Computed values

crystal & space group & case & functional & remark & result & experimental value \\
\hline
ScZn$_6$Zr$_2$ & P6/mmm, hexagonal & - & r2SCAN meta-GGA & - & volume 17.0 A^3/atom & - \\
L10 CdPt & - & - & DFT (PBEsol) & - & volume 16.6 A^3/atom & - \\
Al$_4$AsGaP$_4$ & Imm2, orthorhombic & - & HSE06 hybrid DFT & - & calculated direct gap E$_g$,dir 2.298 eV & - \\
Br$_3$Cs$_2$Rb & P$\bar{3}$m1, trigonal & - & MACE-MPA-0 (machine-learned potential) & - & wavenumber of the lowest-lying optical phonon at the Brillouin zone centre (negative if imaginary) 35.44 cm^-1 & - \\
NbPt$_6$Ti & P4/mmm, tetragonal & cell parameters taken from TiNbRu$_6$ & OFR2 & - & density of states within about 0.2 eV of the Fermi energy 0.954 states/eV per atom & - \\
SbSO & I4/mmm & -2% uniaxial strain along [110] & PET-MAD-S 1.6 (machine-learned potential) & - & volume 17.3 A^3/atom & - \\
GeHInSr & P3m1, trigonal & - & B3PW91 & - & calculated band gap 1.41 eV & - \\
AgEuFSe & P4/nmm, tetragonal & [110] axis strained uniaxially by +2% & HSE06 hybrid DFT & - & magnetic moment per atom 1.75 μB per atom & - \\
Cd3MgS2Se2 & P3m1 & - & DFT (PBEsol) & doubtful & relative permittivity ε$_r$ (electronic contribution, averaged over directions) 6.116; isotropic average of the lattice thermal conductivity tensor at room temperature 6.862 W m-1 K-1; lattice thermal conductivity perpendicular to the c axis at room temperature 7.527 W m-1 K-1; c-axis κ$_{lat}$ at room temperature 5.530 W m-1 K-1; directionally averaged lattice thermal conductivity at room temperature without isotope scattering 7.080 W m-1 K-1; long-wavelength refractive index n$_∞$ averaged over polarisation directions 2.473 & - \\
rhombohedral Sb & R-3m & - & r2SCAN+D3(BJ) & - & density of states within about 0.2 eV of the Fermi energy 0.053 states/eV per atom & - \\
Cs2SiClBr5 & I4mm & - & DFT (PBEsol) & - & arithmetic mean of the Voigt and Reuss shear moduli 6.10 GPa; Young's modulus E in the Hill approximation 15.41 GPa; elastic constant C$_{11}$ 19.33 GPa; elastic constant C$_{12}$ 4.72 GPa; elastic constant C$_{13}$ 8.01 GPa & - \\
BaMoO$_4$ (barium molybdate) & I4$_1$/amd, tetragonal & - & PET-OMat-S (machine-learned potential) & - & elastic constant C$_{44}$ 13.34 GPa; Poisson's ratio (Voigt–Reuss–Hill average) 0.374; longitudinal sound velocity v$_l$ (polycrystalline) 3.993 km s⁻¹; transverse wave speed c$_T$ in a polycrystalline solid 1.791 km s⁻¹; Debye temperature from elastic constants 222.4 K & BaMoO4 (I41/a): Debye temperature 295 K (calorimetric, relaxation calorimetry at very low temperatures) \\